| formula | space group | system | experimental value | theory | remark | result |
|---|---|---|---|---|---|---|
| Fe2Co2PtNi3 | Pmm2, #25 | neutral Fe monovacancy (next to 2 Co, 6 Ni and 4 Pt), 32-atom cell | - | r2SCAN+rVV10 | - | density of states within about 0.4 eV of the Fermi level 0.684 states/eV per atom; spin polarisation near the Fermi level -60.23 %; net spin moment of the cell 45.55 μB; largest spin moment on one atom 3.243 μB |
| Ga4P3Sb | Cm, #8 | (010) surface plane, 7.9 Å film | - | DFT (LDA) | - | electron affinity 4.3 eV |
| O1-NiO2 | P-3m1 | Br substituting for O, 5.56% Br | - | optB88-vdW | - | computed widest gap near the Fermi level 0.681 eV; computed gap between filled and empty levels 0.000 eV |
| Cd5ZnS5Te | P3m1, #156 | substitutional Ag on the Cd site (site 3 of 5), 1 in 20 | - | r2SCAN+D3(BJ) | doubtful: the moment doesn't fit the electron count, so bands are partly filled on this k-mesh | computed widest gap near the Fermi level 0.645 eV; computed gap between filled and empty levels 0.000 eV |
| ScPd7Ga2 | I4/mmm | (100) surface, 4.0 Å film | - | HISS | - | computed band gap 0.0 eV |
| CuAl2-type Ta2Ni | - | substitutional Al on the Ni site, 1 in 8 | - | DFT-r2SCAN | - | lattice constant a 6.216 Å; lattice constant c 4.863 Å; mean distance from the doped site to its 10 nearest neighbours 2.643 Å; change in volume per atom 1.287 % |
| Hf2Ti2Ni4SiGe3 | Cm, #8 | - | - | mBEEF | doubtful: it includes the strain energy of another functional's geometry | energy of mixing from HfTiNi2Si2 and HfTiNi2Ge2 in the R3m structure 2.061 meV/atom |
| Ca2Cu2Ga | Immm, #71 | (100) surface plane, 6.3 Å film | - | r2SCAN+D3(BJ)-ATM | - | work function 2.9 eV |
| Au4CuGa | - | (010) slab, about 11 Å thick ({001} on the underlying tetragonal axes), with Pt for the outermost Au | - | DFT-r2SCAN | doubtful | work function 5.5 eV |
| Fe13Ge3 | Pm-3m, #221 | substitutional Ir on the Fe site (site 2 of 4), 1 in 26 | - | PBEsol+DMFT | - | largest lasting moment of a d shell in the paramagnet 2.388 μB; largest instantaneous moment of a d shell 2.630 μB |
| Pb2SnSe2Te | P-3m1, #164 | - | - | DFT-PBEsol | - | computed gap between filled and empty levels 0.000 eV; computed widest gap near the Fermi level 0.216 eV |
| V4CrCo | P4/mmm | (110) surface, 8.2 Å film | - | DFT-HSE06 | - | work function 4.6 eV |
| BaGe3 | I4/mmm | - | - | DFT-PBEsol | - | bulk modulus 52 GPa |
| WFe4Zn | F-43m, #216 | neutral antisite Fe on the Zn sublattice, 24-atom cell, from the pure elements | - | DFT-PBEsol | - | formation energy -0.2 eV |
| Ba4TeSeH4 | Cmmm, #65 | - | - | DFT (LDA) | - | volume 24 Å³ per atom |
| Ir2CoZn | - | (100) film, about 9 Å thick | - | optPBE-vdW | doubtful | work function 5.3 eV |
| kosmochlor (NaCrSi2O6) | - | - | ordered moment = 2.3 μB (for Cr) | r2SCAN+rVV10 | - | largest spin moment on one atom 2.549 μB |
| SrCrMn2F8 | Cmmm, #65 | (100) surface plane, 10.5 Å film | - | AM05 | not the ground state | work function 3.4 eV |
| ThP2S6 | P42/m | - | - | DFT-HSE06 | - | computed smallest direct gap 3.639 eV |
| InAlSb2 | R3m | (11-20) surface, 4.5 Å film | - | PBEsol+D3 | - | ionization energy 4.9 eV |
| Ba2ZrTiO6 | Fm-3m | - | - | DFT-r2SCAN | - | lattice constant a 8.191 Å |
| orthorhombic LuGaO3 | - | (100) surface plane, 11.0 Å film | - | DFT-HSE06 | - | ionization energy 7.3 eV |
| FeCo2Pt5Ni2 | P4/mmm, #123 | - | - | DFT-r2SCAN | - | transverse speed of sound in a polycrystal 2.534 km/s; elastic Debye temperature 355.4 K |
| Ga3AlSe4 | P63mc, #186 | neutral Se monovacancy (site 2 of 4), 48-atom cell, from the pure elements | - | HSE06+D3(BJ) | doubtful: it includes the strain energy of another functional's geometry | formation energy 4.0 eV |